DFT (r2SCAN) run on γ-CuI [F-43m], Br substituting for I, 1 in 16 finished: unit-cell parameter a = 5.998 angstrom, mean dopant–neighbour distance over the 4 closest atoms = 2.510 angstrom, lattice volume change on a per-atom basis = -1.004 %
DFT (r2SCAN) run on C2SiZr [R3m], (11-20) slab, 8.2 Å thick layer finished: mean nearest-neighbour distance = 1.935 angstrom, geometric slab thickness excluding atomic radii = 7.006 angstrom, minimum distance between any two atoms = 1.808 angstrom
DFT-PBE run on O2Si [P1], neutral H at an interstitial site (H_i), supercell of 24 atoms finished: net μ_spin per cell = 1 μ_B, highest spin magnetic moment among all atomic sites = 0.886 μ_B
DFT (LDA) run on GeN2OSi [Cc] finished: theoretical band gap = 3.95 eV
RPBE run on Ge2Ni3Pd3Si [Pm] finished: atomic volume = 14.0 Å^3/atom
DFT-PBEsol run on Au [Fm-3m] finished: atomic volume = 17.0 Å^3/atom [expt.: volume = 16.96 Å³/atom (diffraction)]
DFT-PBE run on Ti2N2O [Cmc21], (010) surface, 6.1 Å film finished: mean nearest-neighbour distance = 1.809 angstrom, geometric slab thickness excluding atomic radii = 5.857 angstrom, minimum distance between any two atoms = 1.762 angstrom
rSCAN run on LiGaS2 [P-3m1] finished: m_e* = 0.39 m_0
DFT-PBEsol run on AsFeLi [P4/nmm], (100) slab, 7.6 Å thick layer finished: total magnetic moment per atom = 0.56 μB per atom
DFT-PBE run on Cd2S3Zn [P3m1], (11-20) slab, 8.1 Å thick layer finished: ionization potential = 6.04 eV
PBE+D3(BJ) run on GeSe4Sn [C2/m], two-dimensional crystal, number of layers: 2 finished: cleavage energy E_cl = 0.37 J/m²
DFT-PBEsol run on In4Te3S, sheet (remark: doubtful) finished: ionization potential = 5.23 eV
MACE-MPA-0 (machine-learned potential) run on GdInO6Sc2 [P-3m1] finished: ΔH_f = -3.04 eV per atom
DFT (r2SCAN) run on CNb2Sn MAX phase [P63/mmc], Sb substitutional on Sn (Sb_Sn), x_Sb = 12.5% finished: density of states within about 0.4 eV of the Fermi energy = 0.463 states/eV per atom
r2SCAN+D3(BJ)-ATM run on Mg3N8Si4Zn [P1], neutral N interstitial (N_i), relative to the pure elements, supercell of 32 atoms (remark: doubtful: it includes the strain energy of another functional's geometry) finished: E_form = 4.41 eV
DFT-PBE run on MoW2 [Fmmm] finished: atomic volume = 16.0 Å^3/atom
r2SCAN+rVV10 run on H2MnO2 [C2/m], Bi substituting for Mn, 1 in 6 finished: net μ_spin per cell = 4 μ_B, highest spin magnetic moment among all atomic sites = 4.566 μ_B
DFT (r2SCAN) run on C2MoTi [R-3m], (11-20) slab, 4.5 Å thick layer finished: surface formation energy = 3.19 J/m²
TPSS run on Al2NP [R-3m], neutral Al vacancy, 28-atom cell finished: density of states within about 0.4 eV of the Fermi energy = 0.129 states/eV per atom
PET-MAD-S 1.6 (machine-learned potential) run on Ge2Si2TaTi [C2] finished: atomic volume = 15.0 Å^3/atom
DFT (r2SCAN) run on MgO2Zn [R-3m], (10-10) slab, 4.3 Å thick layer finished: theoretical E_g^dir = 1.139 eV [expt.: MgO2Zn (alloy, P63mc): band gap = 4.5 eV (film)]
r2SCAN+rVV10 run on Ga2GeSe [R3m] finished: density of states within about 0.4 eV of the Fermi energy = 0.131 states/eV per atom
PET-OMat-S (machine-learned potential) run on hcp Ru, (10-10) slab, 4.6 Å thick layer finished: surface formation energy = 2.81 J/m²
DFT-PBE run on Ge [P43212], neutral H at an interstitial site (H_i), supercell of 24 atoms finished: maximum host-atom displacement Δr_max = 0.623 angstrom